cesium sodium manganese hydride Cs2NaMnH6 (P-3m1, trigonal), spins parallel by BLYP -> volume per atom 20.9 Å^3/atom
ScGaAl2N4 (Pm), Pm order with 46% unlike pairs by SevenNet-l3i5 (machine-learned potential) -> volume per atom 11.9 Å^3/atom
Zr3SSe2Te3 (P3m1, trigonal) by rev-vdW-DF2 -> volume per atom 27.2 Å^3/atom
Sc-Rh-In-Al compound ScRhInAl4 (P4/mmm, tetragonal) by r2SCAN -> volume per atom 17.8 Å^3/atom
In2ZnSiO4 (C2/m), +4.5% biaxial strain in the (001) plane by PET-MAD-S 1.6 (machine-learned potential) -> volume per atom 12.8 Å^3/atom
V-Mo-Mn compound V4Mo3Mn2 (P-3m1, trigonal), at 8 GPa by PET-OMat-S (machine-learned potential) -> volume per atom 13.1 Å^3/atom
Mn-Al-Sn compound MnAlSn (P4/nmm, tetragonal), spins parallel by GAM (remark: doubtful) -> volume per atom 18.0 Å^3/atom
Zr-Pt-Ag compound ZrPt5Ag2 (I4/mmm, tetragonal) by LDA -> volume per atom 15.5 Å^3/atom
silver vanadium telluride Ag3VTe4 (P-43m, cubic) by HSE06 -> volume per atom 34.3 Å^3/atom
Ga2In2Te3O3 (Cm, monoclinic) by rev-vdW-DF2 -> volume per atom 22.9 Å^3/atom
Fr2AsOF5 (I4mm) by r2SCAN+D3(BJ) -> volume per atom 21.4 Å^3/atom
Sn3Ta2S6Se4 (P3m1, trigonal) by r2SCAN+rVV10 -> volume per atom 22.8 Å^3/atom
Ti-Ir compound Ti5Ir (C2/m, monoclinic) by PET-OMAD-S (machine-learned potential) -> volume per atom 15.7 Å^3/atom
magnesium mercury zinc selenide Mg2Hg2ZnSe5 (Imm2, orthorhombic) by r2SCAN -> volume per atom 26.8 Å^3/atom
cesium rubidium thallium iodide Cs2RbTl3I6 (C2/m, monoclinic), -1.2% biaxial strain in the (001) plane by HSE06 -> volume per atom 50.2 Å^3/atom
sodium lanthanum hafnium oxide NaLaHf2O6 (P4/mmm, tetragonal) by r2SCAN -> volume per atom 13.5 Å^3/atom
SnSc4AsTe2 (P2/m, monoclinic) by HSE06 -> volume per atom 24.1 Å^3/atom
BeCu2SiS4 (Ama2) by r2SCAN+D3(BJ) -> volume per atom 16.4 Å^3/atom
ZrK2PoO6 (P4/mmm, tetragonal), P4/mmm order with 33% unlike pairs by r2SCAN -> volume per atom 14.4 Å^3/atom
Cd5SSeTe3 (R3m) by PBEsol -> volume per atom 31.0 Å^3/atom
antiperovskite AlTi3N, +3% biaxial strain in the (111) plane by SCAN+rVV10 -> volume per atom 14.3 Å^3/atom
GaIn2P2As (Imm2, orthorhombic) by WC -> volume per atom 24.9 Å^3/atom
Cd4ZnSe3STe (C2), Imm2 order with 20% unlike pairs by SevenNet-l3i5 (machine-learned potential) -> volume per atom 29.0 Å^3/atom
cadmium mercury sulfide Cd5Hg2S7 (R3m, rhombohedral) by SevenNet-l3i5 (machine-learned potential) -> volume per atom 26.5 Å^3/atom
AlGa3NAs3 (R3m, rhombohedral) by r2SCAN -> volume per atom 19.9 Å^3/atom
Cd3ZnS2Te2 (R3m) by WC -> volume per atom 28.0 Å^3/atom
B2 cadmium telluride by r2SCAN -> volume per atom 26.8 Å^3/atom; vs lab value: CdTe (F-43m): volume = 34.01 Å³/atom (diffraction)
Al4Mg4CaSrN8 (P1, triclinic), +0.75% biaxial strain in the (001) plane by r2SCAN -> volume per atom 12.3 Å^3/atom
titanium nickel phosphide TiNi6P (P4/mmm, tetragonal) by SG4 -> volume per atom 10.8 Å^3/atom
hafnium molybdenum nitride HfMo3N4 (C2/m, monoclinic) by PET-OMAD-S (machine-learned potential) -> volume per atom 10.3 Å^3/atom
ZrTiCN (R3m, rhombohedral) by PET-OMAD-S (machine-learned potential) -> volume per atom 10.9 Å^3/atom
tin germanide SnGe5 (Cm, monoclinic), at 1.5 GPa by GFN1-xTB (tight binding) -> volume per atom 24.9 Å^3/atom